First-principles data

At the DFT (PBEsol) level, cubic Laves phase ZrCr2 (-1.5% isotropic strain within the (111) plane) shows a mean atomic volume of 14.4 A^3/atom. Experimentally, unstrained ZrCr2 (Fd-3m) has a volume of 15.65 Å³/atom (diffraction).